With PBE, we obtain for a 2D form of BiSbSeTe₂ (+0.8% in-plane uniaxial strain perpendicular to the shortest lattice vector) a lowest zone-centre optic mode frequency (negative when imaginary) of 37.54 cm^-1.

Calculations on C₃Nb₂Ta in Cm with PET-MAD-S 1.6 (machine-learned potential) yield a lowest zone-centre optic mode frequency (negative when imaginary) of 123.0 cm^-1.

Calculations on Ga4TeSeS2 in P3m1 (-1% biaxial strain in the (0001) plane) with PET-MAD-S 1.6+D3(BJ) (machine-learned potential) yield a lowest zone-centre optic mode frequency (negative when imaginary) of 20.70 cm^-1.

Calculations on LiCu3O2 in R-3m with SevenNet-l3i5 (machine-learned potential) yield a lowest zone-centre optic mode frequency (negative when imaginary) of 54.01 cm^-1.

Calculations on α-titanium (-1% (0001) biaxial strain) with MACE-MPA-0 (machine-learned potential) yield a lowest zone-centre optic mode frequency (negative when imaginary) of 113.3 cm^-1.

Calculations on a 2D form of platinum diselenide with PBE yield a lowest zone-centre optic mode frequency (negative when imaginary) of 170.1 cm^-1.

With MACE-MPA-0 (machine-learned potential), we obtain for O₆SnTe₂ in Pa3̄ a lowest zone-centre optic mode frequency (negative when imaginary) of -32.76 cm^-1.

Calculations on rock-salt sodium bromide (+1.5% (111) biaxial strain) with PBE yield a lowest zone-centre optic mode frequency (negative when imaginary) of 117.6 cm^-1, an average high-frequency dielectric constant of 2.817, a directionally averaged long-wavelength refractive index of 1.678 and a birefringence Δn (ne − no) of 0.000. As measured, unstrained NaBr (Fm-3m) has an electronic permittivity of 2.6 and a refractive index of 1.641 (at 589 nm, 298 K).